First-principles data

We ran r²SCAN on orthorhombic AlGaSr2S5 in Cmc2_1 and found that its maximum thickness-shear-mode (TSM) coupling coefficient k² is 1.9 %, its maximum e_31,f of a clamped film is 0.29 C/m2 and its maximum thin-film energy harvesting figure of merit is 0.62 GPa.
When mobile holes (h⁺) in tetragonal WCaBa2O6 in I4/m is calculated with r2SCAN + spin-orbit coupling, the Seebeck coefficient S at T = 300 K and doping concentration 1e+18 cm⁻³ is 786 μV K⁻¹, the Seebeck coefficient S at T = 300 K and doping concentration 1e+19 cm⁻³ is 588 μV K⁻¹, the Seebeck coefficient S at T = 300 K and doping concentration 1e+20 cm⁻³ is 389 μV K⁻¹ and the Seebeck coefficient S at T = 300 K and doping concentration 1e+21 cm⁻³ is 194 μV K⁻¹.
We ran r2SCAN+rVV10 and r2SCAN on SrSn3Se4 in Pm and found that its electron Fröhlich coupling constant is 0.569, its electron polaron binding energy E_p is 11 meV, its electron polaron effective mass is 0.22 m_e, its hole polaron coupling constant (Froehlich alpha) is 0.696, its hole polaron binding energy is 13 meV and its polaron-renormalized hole effective mass is 0.26 m_e.
We ran r2SCAN and r2SCAN+rVV10 on monoclinic ErBa2Cl7 in P2_1/c and found that its ω_LO,max is 266 cm⁻¹.
We ran r²SCAN on La6Ni6P17 in I-43m and found that its phonon cutoff energy is 54 meV.
We ran r2SCAN+rVV10 on vacancy-ordered double perovskite PtCs2Br6 (at 300 K) and found that its phononic part of the thermal conductivity is 0.62 W/(m K), its κ_L (isotopically pure) is 0.62 W/(m K), its phonon thermal conductivity κ_ph in grains of size 100 nm is 0.53 W/(m K), its lattice contribution to the thermal diffusivity is 0.51 mm²/s, its ρc_v is 1.22 MJ/(m³ K) and its heat-capacity-weighted anharmonic linewidth-to-frequency ratio in percent is 4.1.
When La3(TeO6)(BO3) in P63 (at 600 K) is calculated with r²SCAN, the grain-interior phonon thermal conductivity parallel to a at 100 nm grain size is 1.2 W/(m K), the b-axis lattice thermal conductivity of a single 100 nm grain is 1.2 W/(m K) and the intragranular κ_lat along the c axis (grain size 100 nm) is 1.6 W/(m K).
When orthorhombic NiTbC2 in Amm2 is calculated with r²SCAN, the phonon cutoff energy is 170 meV.
When Sr3ZnCoO6 in C2/c is calculated with r2SCAN+U and PBEsol+U, the static dielectric constant is 14.2.
We ran r²SCAN on hexagonal BeS in P6_3mc (at 600 K) and found that its phononic part of the thermal conductivity is 45 W/(m K), its κ_L (isotopically pure) is 46 W/(m K), its phonon thermal conductivity κ_ph in grains of size 100 nm is 26 W/(m K), its lattice contribution to the thermal diffusivity is 17 mm²/s, its ρc_v is 2.63 MJ/(m³ K) and its heat-capacity-weighted anharmonic linewidth-to-frequency ratio in percent is 0.91.
We ran r2SCAN+U on rhombohedral Cr3FeMn2O8 in R-3m (at 300 K) and found that its phononic part of the thermal conductivity is 26 W/(m K), its κ_L (isotopically pure) is 26 W/(m K), its phonon thermal conductivity κ_ph in grains of size 100 nm is 11 W/(m K), its lattice contribution to the thermal diffusivity is 9.2 mm²/s, its ρc_v is 2.86 MJ/(m³ K) and its heat-capacity-weighted anharmonic linewidth-to-frequency ratio in percent is 0.80.
When szomolnokite (FeSO4·H2O) in C2/c is calculated with r2SCAN+U, the volume per atom is 10.2 Å3/atom. In experiments on FeSO4·H2O (C2/c), the volume is 10.12 Å³/atom (298 K, diffraction).